{"compound": "Bi2Te3", "space_group": "R-3m", "system": "sheet, 3 layers", "experimental value": "Bi2Te3 (R-3m): electron affinity 5.2 eV", "method": "r2SCAN+D4", "E_vac − E_CBM [eV]": 4.36}
{"compound": "zinc-blende AlAs", "space_group": "F-43m", "system": "(110) surface, 8.0 Å film", "experimental value": "AlAs (F-43m): electron affinity 3.5 eV (300 K)", "method": "r2SCAN+D3(BJ)", "E_vac − E_CBM [eV]": 4.15}
{"compound": "PtS2", "space_group": "#164", "system": "2D sheet, 4 layers", "method": "DFT-LDA", "E_vac − E_CBM [eV]": 5.19}
{"compound": "InGaS2", "space_group": "#160", "system": "2D sheet, 4 layers", "method": "HSE06@PBE", "remark": "doubtful", "E_vac − E_CBM [eV]": 4.98}
{"compound": "Ga2PSb", "space_group": "Pmn21", "system": "(100) surface, 8.3 Å film", "method": "PBE+D3(BJ)", "E_vac − E_CBM [eV]": 3.83}
{"compound": "Ge4SSeTe2", "space_group": "#6", "system": "2D sheet, 2 layers", "method": "HSE06@PBE", "remark": "doubtful", "E_vac − E_CBM [eV]": 4.08}
{"compound": "PtPdSe4(001) surface", "space_group": "#14", "system": "5.9 Å film", "method": "DFT (PBE)", "E_vac − E_CBM [eV]": 4.20}
{"compound": "CuSbS2(100) surface", "space_group": "#62", "system": "9.0 Å film", "experimental value": "CuSbS2 (Pnma): electron affinity 3.43 eV (XPS)", "method": "PBE+D3(BJ)", "E_vac − E_CBM [eV]": 4.71}
{"compound": "argutite (GeO2)", "system": "(001) surface plane, 5.8 Å film", "method": "DFT (PBE)", "E_vac − E_CBM [eV]": 5.80}
{"compound": "HfSSe", "space_group": "#156", "system": "2D sheet, 3 layers", "method": "DFT (PBE)", "E_vac − E_CBM [eV]": 5.08}
{"compound": "SnS2(001) surface", "space_group": "#227", "system": "5.3 Å film", "experimental value": "SnS2 (2H polytype, hexagonal layered, P-3m1): electron affinity 4.16 eV (single crystal, (001) face, 300 K, IPES and XPS secondary electron cut-off)", "method": "DFT (PBE)", "E_vac − E_CBM [eV]": 4.81}
{"compound": "GeSiO4(100) surface", "space_group": "#113", "system": "8.6 Å film", "method": "DFT (PBEsol)", "E_vac − E_CBM [eV]": 5.54}
{"compound": "InGaP2(11-20) surface", "space_group": "#156", "system": "6.0 Å film", "method": "r2SCAN+D3(BJ)", "E_vac − E_CBM [eV]": 4.38}
{"compound": "In5Sb4Bi", "space_group": "R3m", "system": "(11-20) surface, 4.6 Å film", "method": "PBE+D3", "E_vac − E_CBM [eV]": 3.44}
{"compound": "WSSe", "space_group": "#164", "system": "2D sheet, 4 layers", "method": "HSE06@PBE", "E_vac − E_CBM [eV]": 3.32}
{"compound": "BaSnPCl", "space_group": "#160", "system": "2D sheet, 1 layer", "method": "DFT-LDA", "remark": "doubtful", "E_vac − E_CBM [eV]": 3.91}